First-principles data

[PBEsol] YHfZn6 [P-6m2]: cell volume per atom = 16.4 A^3/atom
[TM] Cs2TaBr4I2 [I4/mmm]: E_form = -1.44 eV per atom
[PET-OMat-S (machine-learned potential)] MgRh2Si [Cmcm], (001) surface, 17.5 Å film: surface energy γ = 1.74 J/m²
[MS-PBEl] CuGaSi2O6 [R3], neutral O vacancy (next to 1 Cu and 2 Si), 40-atom cell, from the pure elements (remark: doubtful: it includes the strain energy of another functional's geometry): energy of formation = 3.73 eV
[r2SCAN+SOC] TaNb2Si4Ge2 [P1]: near-Fermi-level density of states (DOS, window half-width ≈ 0.4 eV) = 0.295 states/eV per atom, excess enthalpy over a mechanical mixture of C222 TaNb2Ge6 and C222 TaNb2Si6 = 20.37 meV atom⁻¹
[HSE06] NbPt2Se2STe3 [Cm] (remark: doubtful: it includes the strain energy of another functional's geometry): excess enthalpy over a mechanical mixture of Cm NbPt2Se3Te3 and Cm NbPt2S3Te3 = -18.82 meV atom⁻¹
[PBEsol] TiTaO4 [P21/c], (010) slab, film 9.4 angstroms in thickness (remark: doubtful): surface energy γ = 1.04 J/m²
[PBEsol] PrAu2Si2 [I4/mmm], (100) surface, 8.5 Å film (remark: doubtful: the run may have ended in a false, metastable or unconverged electronic or spin state): surface energy γ = 1.33 J/m²
[RS-DDH] Fr2AgInCl6 [Fm-3m], neutral chlorine vacancy defect, 40-site supercell (remark: doubtful): total spin moment ms of the cell = 1 μ_B
[WC] NiCu6Zn [P4/mmm]: near-Fermi-level density of states (DOS, window half-width ≈ 0.4 eV) = 0.369 states/eV per atom
[r2SCAN+D3(BJ)] Mo2SSeTe2, sheet (remark: doubtful): IP = 5.33 eV
[r2SCAN+SOC] TaPd [P4/nmm], (110) surface, 7.0 Å film (remark: doubtful: it includes the strain energy of another functional's geometry): surface energy γ = 2.27 J/m²
[r2SCAN] chalcopyrite MgSiP2: calculated largest energy gap near the Fermi level = 1.620 eV, calculated E_gap (HOMO-LUMO) = 1.620 eV; vs experimental value: band gap 2.34 eV (chalcopyrite, UV-vis-NIR transmittance)
[PBEsol] IrCu3 [P4/nmm]: c33 = 211.8 GPa, c44 = 125.0 GPa, Hill-averaged Poisson ratio = 0.306, polycrystalline longitudinal elastic wave velocity vl = 4.947 km/s, transverse sound velocity vt of the polycrystalline aggregate = 2.614 km/s, θD from the mean sound velocity = 378.2 K
[r2SCAN] SrNi2Sb2 [P4/nmm], (100) slab, film 8.9 angstroms in thickness: calculated E_gap = 0.00 eV
[r2SCAN] NbVMn2, thin (110)-oriented layer, ca. 10 Å thick, outermost manganese exchanged for cobalt: vacuum work function = 4.26 eV
[r2SCAN] MnRu3Ga2 [P2/m]: net spin moment = 0.42 μB per atom
[HSE06] MgTiO3 [P-1], (010) slab, film 9.7 angstroms in thickness: mean nearest-neighbor separation = 1.833 Å, distance between the top and bottom atomic planes of the slab = 8.786 Å, minimum distance between any two atoms = 1.707 Å
[N12-SX] Ba2NiB2O6 [C2/m]: max. atomic spin moment ms = 1.757 μ_B
[PET-OMat-S (machine-learned potential)] MgLaZnIn2 [I-4m2], (100) slab, film 4.5 angstroms in thickness: surface energy γ = 0.77 J/m²
[HSE06] Ba2Pt3 [Cmce], (110) slab, film 7.3 angstroms in thickness: vacuum work function = 2.84 eV
[PET-OMat-S (machine-learned potential)] MgZnSiO4 [Cm], neutral silicon vacancy defect (site 2 of 2), 28-atom supercell, referenced to the pure elements: energy of formation = 11.95 eV
[SevenNet-0 (machine-learned potential)] Hf5Si4 [P63/mcm]: G_Hill = 52.89 GPa, VRH Young's modulus = 140.2 GPa, c11 = 232.8 GPa, c12 = 114.1 GPa, c13 = 88.28 GPa, c33 = 176.1 GPa
[r2SCAN] B7P2As3Sb2 [R3m], nickel substituting for boron (next to 1 As and 3 P), on 1 of 28 sublattice sites (remark: doubtful: the moment doesn't fit the electron count, so bands are partly filled on this k-mesh): total spin moment ms of the cell = 0.625 μ_B, max. atomic spin moment ms = 0.334 μ_B
[PBEsol] Nb2NiAl3 [R-3m]: near-Fermi-level density of states (DOS, window half-width ≈ 0.4 eV) = 0.634 states/eV per atom
[rVV10] 6R-TaS2 [R3m], Er substituting for Ta (site 1 of 2), 1 in 8: unit-cell edge length a = 3.453 Å, lattice constant c = 35.72 Å, average nearest-neighbor distance at the 6-coordinate dopant site = 2.616 Å, volume change per atom = 3.399 %
[PBEsol] VPdS2 [P-6m2], (11-20) slab, film 4.6 angstroms in thickness: vacuum work function = 4.76 eV
[MACE-MPA-0 (machine-learned potential)] YAl [Pm-3m], (110) surface, 5.0 Å film: surface energy γ = 1.05 J/m²
[MACE-MPA-0 (machine-learned potential)] Ti2PtNiAl2 [P-6m2]: cell volume per atom = 14.7 A^3/atom
[r2SCAN] Ta2W2VC5 [I4/mmm], (110) surface, 8.7 Å film: near-Fermi-level density of states (DOS, window half-width ≈ 0.2 eV) = 0.457 states/eV per atom
[LDA] NiSnSb [R-3m]: near-Fermi-level density of states (DOS, window half-width ≈ 0.4 eV) = 0.508 states/eV per atom
[r2SCAN] BaMgCu2 [R-3m], silver substituting for magnesium, on 1 of 8 sublattice sites: unit-cell edge length a = 4.529 Å, lattice constant c = 16.63 Å, average nearest-neighbor distance at the 6-coordinate dopant site = 2.620 Å, volume change per atom = -0.884 %